Computed values

crystal	symmetry	theory	volume [Å³ per atom]	measured
Br5 Cs2 Pb1 Rb1	Immm, orthorhombic	r2SCAN+rVV10	44.4	-
Cl8 Ga2 In1 Na1	P-3, trigonal	r2SCAN+rVV10	26.4	-
Ca2 Co1 Ge3 Pt4	P-4m2, tetragonal	r2SCAN meta-GGA	18.2	-
As1 Sb1 Te3	Pnma, orthorhombic	r2SCAN+rVV10	31.6	-
BaLaIn	P4/nmm	r2SCAN meta-GGA	41.0	-
Au1 In1 Yb1	P-62m, hexagonal	r2SCAN meta-GGA	23.0	volume = 23.06 Å³/atom (293 K, diffraction)
Br5 Co1 Cs3	I4/mcm, tetragonal	r2SCAN+U+rVV10	37.7	volume = 37.39 Å³/atom (diffraction)
In1 Mg1 Sn6	P4/mmm, tetragonal	r2SCAN meta-GGA	26.3	-